orthorhombic tridymite (silica) [C2221], +1.5% [010] uniaxial strain by MACE-MPA-0 (machine-learned potential) -> strain energy per atom 0.727 meV/atom, σ (uniaxial, tension positive) 0.969 GPa
Nb5P6 [P63/mcm], (0001) plane strained biaxially by +1.5% by PBEsol -> cell volume per atom 17 Å^3/atom
epsilon-iron, (0001) plane strained biaxially by +1% by PBE -> density of states N(E) averaged over approximately EF ± 0.2 eV 1.201 states/eV per atom, mean carrier speed at the Fermi energy 3.712 10⁵ m/s
WMoSSe3 [P3m1] by GFN1-xTB (tight binding) -> electron effective mass m* 0.84 m_0
YSc2InN4 [R-3m] by PBEsol -> cell length a 3.279 Å, cell parameter along the c axis 31.71 Å, crystal density 5.900 g/cm3, mean nearest-neighbour distance 2.284 Å, shortest bond length from Y to its first coordination sphere 2.372 Å, largest Y–ligand distance in the first coordination shell 2.372 Å
NiCu [R-3m] by MACE-MPA-0 (machine-learned potential) -> cell volume per atom 11 Å^3/atom
PtO2, sheet by rSCAN -> softest optical mode frequency at q = 0 (negative if unstable) 506.0 cm-1
Ba2TiMnO6 [P4/mmm] by MACE-MPA-0 (machine-learned potential) (remark: not the ground state) -> Voigt–Reuss–Hill shear modulus 91.90 GPa, polycrystalline Young's modulus (Hill) 226.4 GPa, C11 236.2 GPa, C12 86.09 GPa, C13 91.82 GPa, C33 255.3 GPa
SnSiO4 [Cmmm], (100) plane strained biaxially by -0.8% by r²SCAN+D3(BJ) -> relative permittivity εr (electronic contribution, averaged over directions) 3.829
K4PbCTe [R3m] by PET-OMat-S+D3(BJ) (machine-learned potential) -> cell volume per atom 40 Å^3/atom
Ta8C5 [R-3m] by MACE-MPA-0 (machine-learned potential) -> softest optical mode frequency at q = 0 (negative if unstable) 108.1 cm-1
beta-iron monoboride [Pnma], (100) plane strained biaxially by +1.2% by MACE-MPA-0 (machine-learned potential) -> cell volume per atom 8 Å^3/atom; vs expt.: unstrained FeB (Pnma): volume = 8.23 Å³/atom (300 K, diffraction)